At the DFT-HSE06 level, a sheet of Bi3SbTe6 in Pm, No. 6 (1 layer) shows a calculated minimum vertical band gap of 1.547 eV. According to PET-OMAD-S (machine-learned potential), a Ge_{C}^{×} center (site 2 of 2) in Si4C3Ge in Amm2, No. 38 (32-atom cell, from the pure elements) has a ΔEf of 1.16 eV. At the DFT-PBE level, an O_{i}^{×} center in chlorargyrite (silver chloride) (32-atom cell, Cl-rich) shows a ΔEf of 1.27 eV. According to revPBE, the beta-gallium oxide (100) surface in C2/m, No. 12 (11.9 Å film) (remark: doubtful: it includes the strain energy of another functional's geometry) has a specific surface energy of 0.36 J/m². According to Tersoff (force field), BC8 germanium has a V/N of 21.0 Å³/atom. When Ge (Fd-3m) is measured, the volume is 22.64 Å³/atom (298 K, diffraction). According to DFT-PBE, the MoCrAl (110) surface in I4mm, No. 107 (11.0 Å film) (remark: doubtful) has a WF of 4.80 eV. At the DFT-PBE level, the (11-20) surface of Y3AlN4 in R-3m (6.7 Å film) shows a calculated minimum vertical band gap of 1.175 eV. At the PBE0@PBE level, SiGe in Cm shows a calculated VBM–CBM gap of 1.63 eV. Measurements on Si0.5Ge0.5 (alloy, amorphous) find an optical gap of 1.45 eV (film, hydrogenated a-Si,Ge:H, about 50 at.% Ge, glow discharge, Tauc plot). According to PBE+D3(BJ), a sheet of MoTe2 in P21/m (2 layers) has a cleavage energy Ecl of 0.61 J/m². At the vdW-DF-cx level, an As_{i}^{×} center in ordered In0.5Al0.5P0.5As0.5 in R3m, No. 160 (under -1.5% of biaxial strain in the (0001) plane (on the ordered crystal's own axes), 28-atom cell, from the pure elements) (remark: doubtful: it includes the strain energy of another functional's geometry) shows a ΔEf of 2.94 eV. According to DFT-PBE, the Li2PtSb (110) surface in F-43m, No. 216 (9.0 Å film) has a WF of 3.99 eV. According to DFT (LDA), a Pb_{Al} center (3-fold site) in Al2NP in P3m1, No. 156 (1 in 18) has a substitution energy E_sub of 2.12 eV. At the DFT-r2SCAN level, the zirconium nitride (10-10) surface in P63/mmc, No. 194 (8.2 Å film) shows a WF of 4.02 eV. As measured, ZrN (Fm-3m) has a work function of 3.9 eV. At the DFT-PBE level, monoclinic aluminum niobate in C2/m, No. 12 shows a shortest interatomic distance of 1.801 angstrom. According to PW91, a V_{Zn}^{×} center in ordered Mg0.6Zn0.4O in C2/m, No. 12 (30-atom cell) has a net magnetic moment of the simulation cell (spin only) of 1.996 μ_B and a maximum spin magnetic moment on a single atom of 0.149 μ_B. According to DFT-PBEsol, the wurtzite silicon carbide (10-10) surface (10.7 Å film, hydrogen-capped) has an ionisation energy of 4.94 eV.